LDA gives MnCo2Mg3 (space group P4/mmm) (on the lattice of MnCo2Tl3) a net magnetization of 1.2 Bohr magnetons per atom.

HSE06 predicts that Fe₄As₃PSe₄ (space group P1) (40% unlike-species pairs, P1 ordering) has an energy difference ΔE with respect to the P1 arrangement having 50% dissimilar-atom pairs of -1.029 meV/atom.

HSE06 predicts that Zr₂Hf₂SSe₇ (space group P3m1) has a theoretical bandgap energy of 1.0 eV.

vdW-DF2 predicts that L12 Co₃Ta (space group Pm-3m) (uniaxial strain ε = -1.5% along [111]) has a DOS within ~0.2 eV of EF of 0.905 states/eV per atom and an average electron speed at the Fermi level of 2.679 10⁵ m/s.

LDA predicts that Zr4PSe5 (space group C2/m) (+2.4% biaxial strain in the (001) plane) has a DOS within ~0.2 eV of EF of 0.390 states/eV per atom.

LDA predicts that Cu2Te3 (space group R-3m) has a DOS within ~0.2 eV of EF of 0.562 states/eV per atom.

r²SCAN predicts that Sn₃Au₄Sb (space group I4/mmm) has a DOS within ~0.2 eV of EF of 0.426 states/eV per atom.

vdW-DF-cx predicts that AlRh₂W (space group P4/mmm) (+2% biaxial strain parallel to (100)) has a DOS within ~0.2 eV of EF of 0.352 states/eV per atom and an average electron speed at the Fermi level of 5.502 10⁵ m/s.

LDA gives HgZr₄Hf (space group P4/mmm) a DOS within ~0.2 eV of EF of 1.003 states/eV per atom.

PET-OMat-S (machine-learned potential) gives Ti₈SiC₃ (space group R-3m) (remark: without LO-TO splitting) a highest optical phonon frequency at Γ of 636 cm-1.

MACE-MPA-0 (machine-learned potential) predicts that NiFe₂ (space group P-3m1) has a cell volume per atom of 12 Å³/atom.

PBEsol gives CdK₂Cs₂AsP (space group R-3m) (0% unlike-species pairs, R-3m ordering) an energy per atom referenced to the R3m atomic arrangement of 0.014 meV/atom.

PBEsol predicts that BiSr₂I (space group R-3m) has a cell volume per atom of 39 Å³/atom.

r²SCAN gives LuLaP₂ (space group P4/mmm) a DOS within ~0.2 eV of EF of 0.058 states/eV per atom, a Voigt–Reuss–Hill shear modulus of 56.21 GPa, a Hill Young's modulus EH of 137.2 GPa, a C11 of 152.6 GPa, a C12 of 65.68 GPa and a C13 of 27.99 GPa.

SevenNet-l3i5 (machine-learned potential) predicts that TiZr₃As₄ (space group P3m1) has a bulk modulus of 113 GPa.

PET-MAD-S 1.6 (machine-learned potential) gives NbSi₇C₃Ge₅ (space group R3m) a Voigt–Reuss–Hill shear modulus of 50.98 GPa, a Hill Young's modulus EH of 132.0 GPa, a C11 of 171.2 GPa, a C12 of 63.91 GPa, a C13 of 67.59 GPa and a C33 of 235.2 GPa.

r2SCAN+D3(BJ) gives C14H14N4O6 (space group P-1) (+1.5% uniaxial strain along [100]) (remark: without LO-TO splitting) a highest optical phonon frequency at Γ of 3456 cm-1.

mBJ gives Ba2LaRuO6 (space group R-3) (+1.6% uniaxial strain along [1-100]) a net magnetization of 0.3 Bohr magnetons per atom.

r2SCAN+D3(BJ)-ATM predicts that C5H8Cl8Nb2O5 (space group P21/c) has a cell volume per atom of 16 Å³/atom. When it is measured, the volume is 15.98 Å³/atom (173 K, diffraction).

MS2 predicts that InSbSe2 (space group C2/m) (remark: doubtful: it includes the strain energy of another functional's geometry) has a formation energy per atom of -0.3 eV atom⁻¹.

PBEsol predicts that Mg₂GeS₄ (space group Fd-3m) (remark: without LO-TO splitting) has a highest optical phonon frequency at Γ of 388 cm-1.

SevenNet-0 (machine-learned potential) predicts that Cd₃MgO₄ (space group Cmmm) (Cmmm ordered phase) has a cell volume per atom of 13 Å³/atom.

r²SCAN gives GaCdAg₆ (space group P4/mmm) a formation energy per atom of 0.0 eV atom⁻¹.

r2SCAN+D3(BJ) predicts that Sn₂HfS₆ (space group C2/m) has a cell volume per atom of 23 Å³/atom.

r2SCAN+D3(BJ) gives C18H16N2O4 (space group P-1) (remark: doubtful) a reciprocal of the direction-averaged inverse hole effective mass of 4.288 m0.

GAM predicts that Ni₃Pd₃Pt₂ (space group Pmmm) has a net magnetization of 0.5 Bohr magnetons per atom.

HSE06 predicts that GaFeRbF₆ (space group P312) (+2.4% [0001]/[1-100] shear strain) (remark: doubtful: the cells may differ in a second way, such as a distortion that only some of them made, so their differences needn't come from the stated change) has a theoretical bandgap energy of 3.6 eV.

HSE06 gives Cd₃MgSeTe₃ (space group Amm2) a formation energy per atom of -0.7 eV atom⁻¹.

PET-OMat-S (machine-learned potential) predicts that Sn4Zr4CN (space group C2/m) has a bulk modulus of 94 GPa.

PBEsol predicts that Cr3NbTi2N6 (space group P3m1) has a cell parameter a of 2.980 angstrom, a c of 14.20 angstrom, a density of 6.519 g/cm^3 and an average nearest-neighbor distance ⟨dNN⟩ of 2.065 angstrom.

PET-OMAD-S (machine-learned potential) predicts that Ga2Al4N3As3 (space group P3m1) (-1.6% uniaxial strain along [1-100]) has a cell volume per atom of 16 Å³/atom.

r²SCAN gives Y₂La₄C₃Se₃ (space group C2/m) (remark: doubtful: the gap is so narrow that the bands may be crossed or inverted) a theoretical bandgap energy of 0.1 eV.